rhombohedral BeZnSi2O6 (R-3, rhombohedral); r2SCAN+rVV10; volume 12.6 Å³/atom
tetragonal CuCs2HCl6 (I4/mmm, tetragonal); r2SCAN+rVV10; volume 26.1 Å³/atom
TeCl4 (Fdd2); r2SCAN+rVV10; volume 29.4 Å³/atom; vs lab value: TeCl4 (C2/c): volume = 30.23 Å³/atom (diffraction)
hexagonal V6Ba10O25 (P-6, hexagonal); r²SCAN; volume 18.3 Å³/atom
tetragonal InAgI2 (I4/mcm, tetragonal); r2SCAN+rVV10; volume 32.5 Å³/atom
Ca3SnH2 (Cmcm); r²SCAN; volume 21.9 Å³/atom; vs lab value: volume = 21.93 Å³/atom (296 K, diffraction)
tetragonal GaPt5As (P4/mmm, tetragonal); r²SCAN; volume 15.7 Å³/atom
monoclinic YKSiS4 (P21, monoclinic); r²SCAN; volume 24.8 Å³/atom
tetragonal Sc2PtN2 (I4/mmm, tetragonal); r²SCAN; volume 12.4 Å³/atom
rhombohedral Zn2Au5MgPr2 (R-3m, rhombohedral); r²SCAN; volume 20.8 Å³/atom
beta-HgAg2I4; r²SCAN; volume 38.2 Å³/atom; vs lab value: volume = 36.01 Å³/atom (diffraction)
cubic PdYLiSb (F-43m, cubic); r²SCAN; volume 19.2 Å³/atom
monoclinic Sn3F8 (P21/c, monoclinic); r2SCAN+rVV10; volume 15.0 Å³/atom
Y4SiSb2Br (I4/mmm); r²SCAN; volume 27.9 Å³/atom
tetragonal KH4ClF4 (I41/a, tetragonal); r2SCAN+rVV10; volume 14.9 Å³/atom
trigonal Na2Al2O7B2 (P-31c, trigonal); r2SCAN+rVV10; volume 11.6 Å³/atom; vs lab value: volume = 11.78 Å³/atom (diffraction)
triclinic K2SiTe3 (P-1, triclinic); r2SCAN+rVV10; volume 36.9 Å³/atom
tetragonal Bi7PdNa8Sb2 (P4/mmm, tetragonal); r2SCAN+rVV10; volume 26.5 Å³/atom
orthorhombic AlO2H (Pmn21, orthorhombic); r2SCAN+D4; volume 7.0 Å³/atom; vs lab value: volume = 7.05 Å³/atom (diffraction)
rhombohedral KOCN (R3m, rhombohedral); r²SCAN; volume 19.8 Å³/atom
trigonal Ag3Li2H (P-3m1, trigonal); optB86b-vdW; volume 13.8 Å³/atom
tetragonal AgBr5Cl4 (P-4, tetragonal); r2SCAN+rVV10; volume 29.2 Å³/atom
tetragonal PtK2O (P4/mmm, tetragonal); HSE06; volume 31.8 Å³/atom
LiBeP (P4/nmm); r2SCAN+rVV10; volume 13.3 Å³/atom; vs lab value: volume = 13.15 Å³/atom (diffraction)
orthorhombic KH2F3 (Immm, orthorhombic); r²SCAN; volume 14.9 Å³/atom
orthorhombic ZnRb2O2 (Cmcm, orthorhombic); r2SCAN+rVV10; volume 20.9 Å³/atom; vs lab value: ZnRb2O2 (P21/c): volume = 21.15 Å³/atom (diffraction)
monoclinic Ba3Ra5Te8I8 (Cm, monoclinic); r2SCAN+rVV10; volume 41.0 Å³/atom
orthorhombic Cu4BaTe3 (Cmcm, orthorhombic); r²SCAN; volume 24.0 Å³/atom
cubic GaZnCuSc (F-43m, cubic); r²SCAN; volume 15.1 Å³/atom
B2 Mg0.5Hg0.5; r2SCAN+rVV10; volume 20.2 Å³/atom; vs lab value: volume = 20.35 Å³/atom (diffraction)
rhombohedral TaAgO3 (R-3c, rhombohedral); r²SCAN; volume 12.1 Å³/atom; vs lab value: TaAgO3 (R3c): volume = 12.10 Å³/atom (diffraction)
LiAlOS (P4/nmm); r²SCAN; volume 14.2 Å³/atom